Sn3SiC4 (P-43m) by DFT (LDA) → a 4.822 angstrom
Ge$_{2}$O$_{6}$Sn (C2/c, No. 15), point defect $\mathrm{Bi_{Sn}}$, 1/4 substitution by DFT-r2SCAN → a 10.07 angstrom, b 9.152 angstrom, unit cell dimension c 5.604 angstrom, average nearest-neighbor distance at the 6-coordinate dopant site 2.247 angstrom, relative change in volume per atom 1.788 %
IrPtSi$_{2}$ (P2$_{1}$/m, No. 11), point defect $\mathrm{Ga_{Si}}$ (6-fold site), dopant: Ga, 25% by DFT-PBE → a 5.558 angstrom, b 3.485 angstrom, unit cell dimension c 6.283 angstrom, average nearest-neighbor distance at the 6-coordinate dopant site 2.562 angstrom, relative change in volume per atom 1.929 %
GeSi$_{2}$ (I$\bar{4}$m2, No. 119) by DFT-PBEsol → a 3.903 angstrom, unit cell dimension c 16.53 angstrom
C15 ZrMo2 (Fd-3m), Nb substituting for Mo, 6.25% Nb by DFT-r2SCAN → a 7.612 angstrom, average nearest-neighbor distance at the 6-coordinate dopant site 2.718 angstrom, relative change in volume per atom 0.472 %
BC$_{2}$N (Pmm2, No. 25) by DFT-PBE → a 2.538 angstrom, b 2.566 angstrom, unit cell dimension c 3.645 angstrom
C$_{3}$HfTa$_{2}$, (001) thin film, parent-cubic {110} orientation, with a thickness of about 10 Å by DFT-PBE → a 3.200 angstrom, b 4.530 angstrom, avg. NN distance r$_{NN}$ 2.212 angstrom, vertical distance between the top and bottom atoms 8.090 angstrom
Hf2ZrC3 (P-3m1), Ti substituting for Zr, 1 in 4 by DFT-PBE → a 3.282 angstrom, unit cell dimension c 8.040 angstrom, average nearest-neighbor distance at the 6-coordinate dopant site 2.287 angstrom, relative change in volume per atom -1.715 %
MoN (P6$_{3}$/mmc, No. 194) by DFT-PBE → a 2.859 angstrom, unit cell dimension c 11.40 angstrom
C$_{2}$ScTa (R$\bar{3}$m, No. 166), point defect $\mathrm{Zr_{Ta}}$, 1/7 substitution by DFT-PBEsol → a 3.190 angstrom, unit cell dimension c 15.80 angstrom, average nearest-neighbor distance at the 6-coordinate dopant site 2.272 angstrom, relative change in volume per atom 1.252 %
GaInSSe, point defect $\mathrm{Cd_{In}}$ in a sheet, 1/9 substitution by DFT-PBEsol → a 3.813 angstrom, vertical distance between the top and bottom atoms 5.021 angstrom, average nearest-neighbor distance at the 4-coordinate dopant site 2.527 angstrom, per-atom area change ΔA/A$_{0}$ 1.111 %
InN$_{4}$Sc$_{2}$Y (I$\bar{4}$m2, No. 119), point defect $\mathrm{Zn_{In}}$, -0.75% (001) epitaxial strain, dopant fraction 1/5 by DFT-PBEsol → a 4.591 angstrom, unit cell dimension c 9.260 angstrom, average nearest-neighbor distance at the 6-coordinate dopant site 2.336 angstrom, relative change in volume per atom -0.217 %
AsIr$_{2}$S$_{2}$Sb (P2$_{1}$, No. 4) by DFT-PBEsol → a 5.908 angstrom, b 5.908 angstrom, unit cell dimension c 5.916 angstrom, ρ 10.38 g/cc, avg. NN distance r$_{NN}$ 2.396 angstrom, interaxial angle β in the conventional cell 91.40 deg
alpha-quartz O$_{2}$Si (P3$_{1}$21, No. 152) by DFT-PBEsol → a 4.959 angstrom, unit cell dimension c 5.452 angstrom; vs lab value: a = 4.914, c = 5.406 Å (diffraction)
InGaZnO4 (R3m) by DFT-PBEsol → a 3.313 angstrom, unit cell dimension c 25.75 angstrom, ρ 6.392 g/cc, avg. NN distance r$_{NN}$ 1.982 angstrom, mean separation ⟨d⟩ between gallium and its 5 closest neighbors 1.934 angstrom; vs lab value: InGaZnO4 (amorphous): density = 5.9 g/cm³ (film, X-ray reflectivity)
HfNbSe$_{4}$ (P2/m, No. 10) by PBE+D3(BJ) → a 6.060 angstrom, b 3.554 angstrom, unit cell dimension c 6.180 angstrom, ρ 7.326 g/cc, avg. NN distance r$_{NN}$ 2.617 angstrom, interaxial angle β in the conventional cell 90.06 deg
hexagonal SeZn, point defect $\mathrm{Fe_{Zn}}$, +2% equibiaxial strain parallel to (0001), Fe doping level 25% by DFT-PBE → a 4.131 angstrom, unit cell dimension c 6.557 angstrom, average nearest-neighbor distance at the 4-coordinate dopant site 2.491 angstrom, relative change in volume per atom -0.343 %
HfSe$_{4}$Ta (P$\bar{3}$m1, No. 164) by r2SCAN+D3(BJ) → a 3.619 angstrom, unit cell dimension c 12.44 angstrom
hexagonal La$_{2}$O$_{3}$ by DFT-r2SCAN → a 3.931 angstrom, unit cell dimension c 6.120 angstrom; vs lab value: a = 3.938, c = 6.142 Å (hexagonal)
NbSSe$_{3}$W (P3m1, No. 156) by r2SCAN+D3(BJ) → a 3.347 angstrom, unit cell dimension c 12.73 angstrom
Ba$_{2}$HfO$_{6}$Ta (P4/mmm, No. 123) by DFT-PBE → a 4.160 angstrom, unit cell dimension c 8.339 angstrom
orthorhombic InS by DFT-PBEsol → a 4.384 angstrom, b 10.68 angstrom, unit cell dimension c 3.949 angstrom; vs lab value: a = 4.451, b = 10.65, c = 3.946 Å (orthorhombic, single crystal, 275 K, single-crystal X-ray diffraction, on the paper's own axes)
normal spinel Ga$_{2}$MgO$_{4}$ by DFT-PBE → a 8.457 angstrom, ρ 5.002 g/cc, avg. NN distance r$_{NN}$ 2.001 angstrom, mean separation ⟨d⟩ between magnesium and its 4 closest neighbors 1.991 angstrom; vs lab value: a = 8.28 Å (spinel, polycrystal), density = 5.298 g/cm³ (spinel, X-ray density)
SSeW (P$\bar{6}$m2, No. 187) by r2SCAN+D3(BJ) → a 3.232 angstrom, unit cell dimension c 25.49 angstrom